alpha-Zr in P63/mmc by DFT-PBEsol => bulk modulus 99 GPa; vs experiment: bulk modulus = 91.1 GPa
GaB7N8 in #44, at 0.5 GPa by DFT (LDA) => effective mass of electrons 0.55 m_e
TiCaBaO4 in #107, in the BaSrTiO4 lattice by DFT (r2SCAN) => calculated lowest direct bandgap 2.500 eV
Ge2Si3 in Cm, at 1 GPa by DFT-PBE => volume 21 Å³ per atom
Sn2SiGe3 in #8, +1.5% strain along the [010] axis, no transverse cell relaxation by DFT (r2SCAN) => density of states N(E) averaged over approximately EF ± 0.4 eV 0.079 states/eV per atom, energy difference ΔE with respect to the unstrained lattice 1.910 meV per atom, σ_uniaxial (tensile > 0) 1.722 GPa
InAs in C2/m by DFT-PBEsol => volume 22 Å³ per atom; vs experiment: InAs (F-43m): volume = 27.79 Å³/atom (diffraction)
GeSi2O6 in C2, +3% uniaxial strain along [100], other dimensions held by PET-OMat-S (machine-learned potential) (remark: without LO-TO splitting) => highest-frequency Γ mode without LO–TO splitting 1097 cm-1
VTiCa2O6 in #123 by DFT (LDA) (remark: doubtful) => net magnetization 0.0 μ_B/atom
YGdH2O4 in #6 by DFT-PBEsol => Gd-site bond length averaged over the 7 nearest neighbours 2.355 Å
PtHfS2Se2, two-dimensional crystal, biaxially strained in plane by +0.8% by PBE0@PBE (remark: doubtful) => electron affinity χ 4.7 eV
WIrO5 in #38, +2% [010] uniaxial strain by PET-MAD-S 1.6 (machine-learned potential) => volume 13 Å³ per atom
spinel iron(II) chromite, +1% [110] uniaxial strain by DFT-PBEsol => crystallographic density Dx 5.240 g/cm³, average nearest-neighbor distance ⟨dNN⟩ 1.958 Å, shortest O–neighbor distance in the first coordination shell 1.948 Å, maximum distance from O to its first-shell neighbors 1.987 Å, mean lateral strain ε_lat -0.332 %; vs experiment: unstrained FeCr2O4 (spinel, Fd-3m): density = 4.97 g/cm³
TaVO5 in Pm, at 6 GPa by PET-OMat-S (machine-learned potential) => volume 12 Å³ per atom; vs experiment: TaVO5 (Pnma) at ambient pressure: volume = 16.19 Å³/atom (diffraction)
NiMnCoFe in #47 by DFT-PBEsol => net magnetization 1.0 μ_B/atom; vs experiment: NiMnCoFe (fcc, Fm-3m): saturation moment per atom = 0.19 μB (as-cast, not at 0 K)
MnW2Si in #225 by DFT-PBEsol (remark: not the ground state; doubtful) => net magnetization 0.4 μ_B/atom
ordered Hf0.75Zr0.25O2 in #38, +1.6% biaxial strain parallel to (001) by DFT-PBE => mean biaxial stress (tension positive) 8.483 GPa